Simulation summary

DFT-PBE gives HfTiSi2 (Pmc21) a maximum first-shell Ti–neighbour separation r_max of 2.817 Å.
DFT-PBEsol predicts that hcp Zn has a bulk resistivity × MFP, basal plane of 10.58 10⁻¹⁶ Ω m² and a ρλ along the c-axis of 7.274 10⁻¹⁶ Ω m².
PBE+U gives LiCr3Ag4O8 (R-3m) a cell volume per atom of 12 Å3/atom.
rigid-ion Morse (force field) predicts that hexagonal BaTiO3 (#194) (+1% [0001] uniaxial strain) has a cell volume per atom of 13 Å3/atom. Experiment gives unstrained BaTiO3 (P63/mmc) a volume of 13.21 Å³/atom (296 K, diffraction).
DFT-PBE predicts that SrSnF4 (#4) (remark: doubtful) has an average nearest-neighbor distance of 2.284 Å.
PET-OMat-S (machine-learned potential) predicts that Ge2Bi2Te5 (Cm) (+2% biaxial strain in the (100) plane) has a cell volume per atom of 35 Å3/atom.
DFT (LDA) gives an atomically thin sheet of CrGeTe3 an ionization potential of 5.2 eV.
DFT (LDA) predicts that TiSiC2 (#156) (-1.2% isotropic strain within the (0001) plane) has a cell volume per atom of 11 Å3/atom.
PET-OMAD-S (machine-learned potential) predicts that MgCd5Se3Te3 (#156) has a bulk modulus of 44 GPa.
DFT-r2SCAN gives SnSi3 (#156) a length of lattice vector a of 4.004 Å, a unit cell dimension c of 26.86 Å, a ρ_calc of 3.614 g/cc, an average nearest-neighbor distance of 2.434 Å, a shortest center-to-vertex distance in the Sn coordination polyhedron of 2.519 Å and a maximum first-shell Sn–neighbour separation r_max of 2.701 Å.
DFT-PBE gives InGaAlAs3 (#44) (-1% [010] uniaxial strain) a length of lattice vector a of 4.161 Å, a length of lattice vector b of 4.124 Å, a unit cell dimension c of 17.76 Å, a ρ_calc of 4.753 g/cc, an average nearest-neighbor distance of 2.521 Å and a shortest center-to-vertex distance in the In coordination polyhedron of 2.632 Å.
r2SCAN+D4 predicts that Ga4TeSe2S (#156) has a me* of 0.17 m₀.
HSE06@PBE predicts that GeSi5N8 (#6) (+3% isotropic strain within the (001) plane) has a theoretical electronic band gap of 5.0 eV.
DFT (LDA) gives VWTi2O8 (#47) (remark: doubtful: the average over energy may be far from the value at the Fermi level itself, and can even change the other way) a DOS within ~0.4 eV of EF of 0.504 states/eV per atom and a near-EF spin polarization of 25.97 %.
DFT-PBE gives NaGe2N3 (#36) (-2.25% [010] uniaxial strain) a theoretical electronic band gap of 2.4 eV.
DFT-r2SCAN predicts that Hf2ZrTiO8 (C222) has a cell volume per atom of 13 Å3/atom.